First-principles data

Within HSE06 hybrid DFT, Co4Fe3Ni (P-4m2) is found to have a density of states within about 0.2 eV of the Fermi level of 0.345 states/eV per atom, a spin polarisation near the Fermi level of -52.03 % and a largest spin moment on one atom of 3.244 μB.

In the lab, unstrained C7H5NO5 (P-1) shows a volume of 9.91 Å³/atom (120 K, diffraction). Within r²SCAN+D3(BJ), C7H5NO5 (#2) ((001) biaxial strain, ε = +1.5%) is found to have a volume of 9.7 Å³ per atom.